First-principles data

HSEsol run on tenorite (cupric oxide) finished: unit cell dimension a = 4.291 angstrom, lattice constant b = 3.805 angstrom, length of lattice vector c = 5.104 angstrom, angle between the a and c axes = 94.28 degrees; vs measured: a = 4.65, c = 5.11 Å (on the paper's own axes)
vdW-DF-cx run on potassium tetraborate (K2B4O7) in #2 finished: unit cell dimension a = 6.510 angstrom, lattice constant b = 9.585 angstrom, length of lattice vector c = 10.424 angstrom, α = 89.39 degrees, angle between the a and c axes = 77.19 degrees, unit-cell parameter γ = 78.68 degrees
LAK run on magnesiochromite (magnesium chromite) finished: unit cell dimension a = 8.397 angstrom; vs measured: a = 8.319 Å (cubic spinel, powder, 300 K, X-ray diffraction)
BLYP run on defect chalcopyrite mercury indium selenide finished: unit cell dimension a = 6.198 angstrom, length of lattice vector c = 12.109 angstrom; vs measured: a = 5.752 Å (tetragonal)